crystal; symmetry; system; observed; theory; remark; result
V₆CoIr; Pm-3, no. 200; Mössbauer hyperfine parameters of 193Ir; -; r²SCAN; -; "Ir quadrupole splitting 0.05 mm/s; electric field gradient V_zz at Ir 0.32 ×10²¹ V/m²; η_Q(Ir) 0.82"
KNa₂BO₃; Pmmn, no. 59; T = 300 K; -; r²SCAN; -; "phonon thermal diffusivity D_ph 1.1 mm²/s; anharmonic phonon line width in % of frequency (heat-capacity-weighted average) 3.8"
HgInAlTe₄; I-4, no. 82; -; -; r2SCAN+rVV10; -; "electric field gradient V_zz at Hg 3.03 ×10²¹ V/m²; η_Q(Hg) 0.00; Hg quadrupolar coupling magnitude 28.4 MHz; highest ν_NQR(Hg) 14.2 MHz"
MgNH; P6/m; Sc on Mg's site, site 6j at 0.07 0.43 0, in equilibrium with the phases into which the crystal would decompose; -; r2SCAN with HSE06 band edges; further charges may be stable; E_form (E_F at midgap) 0.37 eV
Rb₃Sb₂Br₉; P-3m1, no. 164; -; a = 7.939, c = 9.718 Å (diffraction); revTPSS; -; "unit-cell parameter a 7.974 Å; lattice constant c 9.754 Å"
EuIr2B2; Fddd; -; -; r²SCAN; -; "Ir quadrupolar coupling magnitude 591 MHz; highest ν_NQR(Ir) 297 MHz"
LaAgSb2; P4/nmm; holes; -; r2SCAN with spin–orbit coupling; The undoped crystal's own electrons and holes change the coefficient by 10 μV/K or more up to 10²¹ per cm³ at 300 K, up to 10²¹ at 600 K and up to 10²¹ at 900 K, and the second set's often at heavier doping and lower temperature too. Those values, of which some even have their sign reversed, hang on the overlap, and on giving electrons and holes the same relaxation time. r2SCAN can close a real gap; "thermoelectric power (TEP) at 600 K with doping of 1e+18 per cubic centimetre -28 μV/K; thermoelectric power (TEP) at 600 K with doping of 1e+19 per cubic centimetre -28 μV/K; thermoelectric power (TEP) at 600 K with doping of 1e+20 per cubic centimetre -31 μV/K"
CaLa₇Mn₈O₂₄; P4/mmm, no. 123; -; -; r2SCAN+U; -; E_form -2.94 eV per atom